compound & symmetry & system & method & remark & computed bandgap [eV] & expt. \\
\hline
ordered GeS0.4Se0.4Te0.2 & #160 & - & PBEsol & doubtful: it relaxed to a cell whose proportions differ from the given one's by over 8% & 0.29 & - \\
NiCuScGe2 & #119 & cell parameters taken from YCuNiGe2 & PBEsol & - & 0.00 & - \\
C3H6N2S & #14 & under 1 GPa & HISS & doubtful: the cells may differ in a second way, such as a distortion that only some of them made, so their differences needn't come from the stated change & 5.38 & - \\
SrAuSn2 & Cmcm & - & vdW-DF3-opt1 & - & 0.00 & - \\
AgNi3Al4 & #115 & - & SCAN & - & 0.00 & - \\
NiSc5Mg4 & #123 & uniaxial strain ε = +1% along [001] & OFR2 & - & 0.00 & - \\
M-gadolinium orthoniobate & - & +1% equibiaxial strain in (001) & PBEsol & - & 3.29 & GdNbO4 (C2/c): optical gap 4.93 eV (from a fit that allows for excitons, at an unstated temperature, by diffuse reflectance, on a powder) \\
AlGa3N3P & #160 & -1% equibiaxial strain in (0001) & B3PW91 & - & 1.27 & - \\
Al2LuYO6 & #123 & - & r2SCAN0 & - & 5.65 & - \\
C7H11NO5 & P-1 & - & RS-DDH & - & 5.53 & - \\
MnLaSbO6 & #149 & under 3 GPa & HSE06 & - & 4.18 & - \\
PbGe2Cl6 & #12 & - & HSE03 & - & 3.58 & - \\
Co3MoTi4 & #123 & - & LDA & - & 0.00 & - \\
Sc3InO & Pm-3m & +1.5% uniaxial strain along [111] & LDA (VWN) & - & 0.00 & - \\
In2MgSe2Te2 & #5 & ε_biax = -3.6% in the (001) plane, all other strains zero & HSE06 & - & 1.81 & - \\
Tl2Pd3SeS & #160 & - & LDA & - & 0.00 & - \\
rock salt mercury oxide & - & under 16 GPa & HSE12s & - & 0.00 & HgO (montroydite, Pnma) at ambient pressure: band gap 1.9 eV \\
AuCs2As & #63 & - & r2SCAN+D3(BJ) & - & 1.03 & - \\
Sc8AsP3Se4 & #166 & - & HSE06 & - & 0.00 & - \\
NiPt2PdGe2 & #156 & under 3 GPa & LAK & - & 0.00 & - \\
ordered CaHf0.5Ti0.5O3 & #87 & under 3 GPa & evGW0@PBEsol & - & 5.40 & - \\
NaVN2 & Fd-3m & - & r²SCAN & - & 0.80 & - \\
C14H10Br4FeS9 & #2 & under 4 GPa & rVV10+SOC & - & 0.00 & - \\
orthorhombic lead dibromide & - & - & evGW@r2SCAN & - & 4.61 & band gap 4.1 eV (8 K, two-photon excitation spectroscopy) \\